DFT results

revPBE+D3 gives Si (remark: D3 may have made this false) a longitudinal speed of sound of 8.69 km/s, a transverse speed of sound of 5.20 km/s and a Debye temperature of 631 K. In experiments on it, the longitudinal speed of sound is 8600 m/s, the transverse speed of sound is 5.35 km/s (298 K, isotropic average from elastic moduli) and the Debye temperature is 640 K (bulk value). vdW-DF-cx predicts that trigonal Rb$_2$ZrF$_6$ (P$\bar{3}$m1) has a volume of 18 Å³ per atom. In the lab, it shows a volume of 17.60 Å³/atom (diffraction). r2SCAN+U predicts that NaMnF3 (Pnma) has a lattice constant a of 5.756 Å, a lattice constant b of 7.968 Å and a lattice constant c of 5.506 Å. As measured, it has a = 5.747, b = 8.004, c = 5.548 Å (diffraction, on the paper's own axes). OFR2 predicts that empressite (AgTe) has a formation energy of 0.0 eV per atom. vdW-DF2 gives SrGa2S4 (Fddd) a lattice constant a of 12.641 Å, a lattice constant b of 21.178 Å and a lattice constant c of 21.427 Å. In the lab, it shows a = 12.222, b = 20.501, c = 20.843 Å (orthorhombic layered, single crystal, 293 K, Fddd setting, single-crystal XRD, on the paper's own axes). HSEsol predicts that orthorhombic CrOCl (Pmmn) has an isotropic shear modulus of 22.3 GPa, an isotropic Young's modulus of 53.9 GPa, an isotropic Poisson's ratio of 0.208, an elastic constant C11 of 185 GPa, an elastic constant C12 of 28.9 GPa and an elastic constant C13 of 1.9 GPa. G₀W₀@r2SCAN predicts that antifluorite K$_2$Se (on the r2SCAN+rVV10 structure) has a computed least direct gap of 4.18 eV. HSEsol gives MnI2 (P-3m1) a computed band gap of 3.5 eV. When MnI2 (P-3m1) is measured, the band gap is 4.4 eV (film, 1 layer, scanning tunnelling microscopy and spectroscopy). revPBE+D3 gives monoclinic TiS$_3$ (P2$_1$/m) (remark: without LO-TO splitting) a highest zone-center phonon of 533 cm⁻¹. Experiment gives it a highest zone-centre phonon of 562 cm⁻¹ (298 K, Ag mode, Raman). revPBE+D3 predicts that paraelectric SbSI (remark: of the electrons alone, at long wavelengths) has a refractive index of 3.40 and a birefringence of 0.848. In the lab, SbSI (phase not stated) shows a refractive index of 3.8 (single crystal, greatest principal value, typical value). revTPSS predicts that cubic SrGeO$_3$ has a lattice constant a of 3.821 Å. MS2 gives orthorhombic SrPbO$_3$ a computed least direct gap of 0.72 eV. When it is measured, the band gap is 1.76 eV (optical).